DFT-PBE run on TiPdSi2 (010) surface in P21/m, film 5.3 angstroms in thickness finished: vacuum work function = 4.3 eV
DFT-r2SCAN run on Al (aluminium) in Fm-3m, (110)-oriented surface, film 8.5 angstroms in thickness finished: vacuum work function = 3.9 eV; vs experimental value: work function = 4.28 eV (fcc, (110) face)
BLYP run on InGa2AsSb2 in P3m1 finished: density of electronic states g(E) within roughly 0.4 eV on either side of the Fermi level = 0.076 states/eV per atom
DFT-PBEsol run on MgZn3O4 in Cm, neutral Zn vacancy (site 3 of 3), under -2.4% of biaxial strain in the (11-20) plane, 32-atom cell (remark: doubtful: the moment doesn't fit the electron count, so bands are partly filled on this k-mesh) finished: M_tot per cell = 1.444 μ_B, maximum local spin moment = 0.321 μ_B
HSE06@PBE run on Pb3SSeTe in P3m1, (11-20) surface, 8.7 Å film finished: ionization potential (IP) = 5.1 eV
DFT-PBEsol run on Ni (nickel) in Fm-3m, (111)-oriented surface, film 4.0 angstroms in thickness finished: E_surf = 2.3 J m-2; vs experimental value: Ni (Fm-3m): mean surface energy = 2.28 J/m²
DFT-PBEsol run on cubic cadmium(II) selenide in F-43m, Ag_Cd defect, 1 of 16 replaced (remark: doubtful) finished: M_tot per cell = 0.019 μ_B, maximum local spin moment = 0.002 μ_B
DFT-PBE run on SnSi3GeC3 in Cm (remark: doubtful: it includes the strain energy of another functional's geometry) finished: E_f = 0.4 eV atom⁻¹
rigid-ion Morse (force field) run on Al2O3 (aluminum(III) oxide) in Pbcn, (100)-oriented surface, film 10.6 angstroms in thickness finished: E_surf = 2.6 J m-2; vs experimental value: Al2O3 (phase not stated): mean surface energy = 0.905 J/m² (polycrystal)
DFT-r2SCAN run on LaYO3 (lanthanum yttriate) in P-3m1, (11-20)-oriented surface, film 5.6 angstroms in thickness (remark: doubtful: the cell's symmetry or starting geometry may have kept it from a lower structure) finished: average nearest-neighbor distance = 2.238 Å, z_max − z_min of the slab's atomic positions = 4.168 Å, min. internuclear distance = 2.106 Å
PET-MAD-S 1.6 (machine-learned potential) run on delafossite copper indium oxide in R-3m finished: average volume per atom = 14 Å³ per atom; vs experimental value: volume = 13.60 Å³/atom (diffraction)
DFT-PBEsol run on ordered Mo0.75W0.25Si2 in Immm finished: incompressibility = 223 GPa